DFT results

Within PET-OMAD-S (machine-learned potential), Ag1 Cs1 Rb1 Sb1 (Ama2, orthorhombic) (remark: without LO-TO splitting) is found to have a highest phonon wavenumber at q = 0 (without LO–TO splitting) of 188 cm⁻¹.
boron monoselenide (R-3m, rhombohedral) (under an applied pressure of 1.5 GPa) was studied in rev-vdW-DF2 (remark: without LO-TO splitting), where its highest phonon wavenumber at q = 0 (without LO–TO splitting) equals 1036 cm⁻¹.
ZrTiCo6Al4 (I4/mmm) was studied in optB88-vdW, where its net magnetization equals 0.18 μB/atom.
Within DFT (PBEsol), Cu2GeS3 (Imm2) is found to have a volume per atom of 18.0 Å^3/atom.
Within HSE12s, Co4 Ga3 Ge1 (P4/mmm, tetragonal) (+1% [110] uniaxial strain, lateral dimensions fixed) is found to have a theoretical band gap of 0.00 eV.
Within HSEsol, Au3 Ba1 (R-3m, rhombohedral) is found to have a theoretical band gap of 0.00 eV.
Cu1 Hf1 Ni1 Rh1 (Pmmm, orthorhombic) (-1.6% (001) biaxial strain) was studied in DFT (PBEsol) (remark: without LO-TO splitting), where its highest phonon wavenumber at q = 0 (without LO–TO splitting) equals 244 cm⁻¹.
Within PET-OMat-S (machine-learned potential), half-Heusler CuMgBi is found to have a formation enthalpy of -0.10 eV atom⁻¹.
Within hybrid DFT (HSE06), calcium peroxide (C2/c, monoclinic) is found to have a frequency of the highest optical mode at Γ in the computed cell of 961.1 cm⁻¹.
H1 Lu1 O1 (R-3m, rhombohedral) was studied in hybrid DFT (HSE06), where its theoretical smallest direct gap equals 4.922 eV, its reciprocal of the direction-averaged inverse hole effective mass equals 0.811 m_e, its VRH shear modulus G equals 63.82 GPa, its VRH Young's modulus equals 163.3 GPa, its second-order elastic constant C11 equals 227.8 GPa and its second-order elastic constant C12 equals 100.1 GPa.
S1 Se7 Sn4 (P3m1, trigonal) was studied in HISS+SOC, where its theoretical smallest direct gap equals 1.440 eV.
Within PET-MAD-S 1.6+D3(BJ) (machine-learned potential), Na1 Se1 Te1 Y1 (R3m, rhombohedral) is found to have a bulk elastic modulus of 37 GPa.
Bi1 Ga1 Te3 (Cmc21, orthorhombic) was studied in r2SCAN+D3(BJ), where its reciprocal of the direction-averaged inverse hole effective mass equals 0.673 m_e.
PbO2 (C2/m) was studied in DFT (r2SCAN), where its volume per atom equals 14.7 Å^3/atom. In the lab, PbO2 (P42/mnm) shows a volume of 13.88 Å³/atom (diffraction).
N1 Nb1 O2 Sr1 (I4cm, tetragonal) (+1% [110] uniaxial strain, lateral dimensions fixed) was studied in DFT (PBEsol), where its strain energy per atom equals 1.193 meV atom⁻¹ and its uniaxial normal stress (compression negative) equals 2.893 GPa.
K1 Li2 Sb1 (Amm2, orthorhombic) was studied in CAM-B3LYP, where its theoretical smallest direct gap equals 3.480 eV.
Within DFT (r2SCAN), C1 Ga1 Sc2 (R3m, rhombohedral) is found to have a theoretical band gap of 0.00 eV.
Within SevenNet-l3i5+D3(BJ) (machine-learned potential), Bi1 I6 Rh1 (C2, monoclinic) (ε_[100] = -2.25%, uniaxial) is found to have a lowest optical-branch frequency at the BZ center (negative for an imaginary mode) of 29.98 cm⁻¹.
Within DFT (r2SCAN), Cu1 Ir1 Ru1 Ti1 (Pmmm, orthorhombic) is found to have a DOS within ~0.2 eV of EF of 0.950 states/eV per atom, an average electron speed at the Fermi level of 3.250 10⁵ m/s, an intraband plasma frequency ωp (isotropic average) of 5.323 eV and a direction-averaged ρλ of 7.853 10⁻¹⁶ Ω m².
tin dioxide (Ibam, orthorhombic) was studied in rigid-ion Morse (force field), where its volume per atom equals 17.4 Å^3/atom. Experimentally, SnO2 (P42/mnm) has a volume of 11.91 Å³/atom (diffraction).
Ge1 O8 Si1 Sn2 (I-4m2, tetragonal) was studied in SevenNet-l3i5+D3(BJ) (machine-learned potential), where its volume per atom equals 11.3 Å^3/atom.
Within BEEF-vdW, Ca1 In1 Li1 Y1 (F-43m, cubic) is found to have a DOS within ~0.2 eV of EF of 0.646 states/eV per atom, an average electron speed at the Fermi level of 3.677 10⁵ m/s, a VRH shear modulus G of 25.07 GPa, a VRH Young's modulus of 61.20 GPa, a second-order elastic constant C11 of 56.37 GPa and a second-order elastic constant C12 of 26.63 GPa.
Within hybrid DFT (HSE06), C4 Nb2 Ta1 Ti1 (P3m1, trigonal) is found to have a theoretical band gap of 0.00 eV.
Within rVV10, SrMgIrGa (R3m) is found to have a formation enthalpy of -0.39 eV atom⁻¹.
Ag3Au3O4 (R-3m) was studied in SCAN+rVV10, where its DOS within ~0.4 eV of EF equals 0.463 states/eV per atom and its energy of mixing ΔE_mix (reference states: Au3O2 and Ag3O2, both in space group R-3m) equals -3.180 meV atom⁻¹.
Within PET-MAD-S 1.6 (machine-learned potential), LiYTe2 (P3m1) is found to have a bulk elastic modulus of 29 GPa.
Within PET-MAD-S 1.6+D3(BJ) (machine-learned potential), As4 Si1 Sn1 Zn2 (I-4, tetragonal) is found to have a frequency of the highest optical mode at Γ in the computed cell of 365.2 cm⁻¹.
Within AM05, Ag2 Mg1 S4 Si1 (I-4, tetragonal) is found to have a theoretical smallest direct gap of 1.985 eV.
Cu4 V3 (P6/mmm, hexagonal) was studied in HISS, where its theoretical band gap equals 0.00 eV.
Cd1 Pb2 Sn1 Te4 (P4mm, tetragonal) (-0.8% (110) biaxial strain) was studied in optB88-vdW, where its DOS within ~0.2 eV of EF equals 0.126 states/eV per atom, its strain energy per atom equals 1.441 meV atom⁻¹ and its direction-averaged in-plane stress σip (positive for tension) equals -0.859 GPa.
Cu1 Pt1 Y2 (Amm2, orthorhombic) was studied in DFT (PBEsol), where its volume per atom equals 21.2 Å^3/atom.
Be3CdS3Se (R3m) was studied in SOGGA11-X, where its theoretical smallest direct gap equals 3.802 eV.